## Ba2 F2 Fe2 O1 S2 (space group #139), uniaxially strained by -2.4% along [001]
DFT (PBEsol) results
cell length a: 4.068 Å
lattice constant c: 18.64 Å
ρ: 5.431 g/cc
mean NN distance: 2.400 Å
min. S–1NN distance: 2.571 Å
largest S–ligand distance in the first coordination shell: 2.571 Å
experiment: unstrained Ba2 F2 Fe2 O1 S2 (I4/mmm): a = 4.124, c = 19.088 Å (diffraction)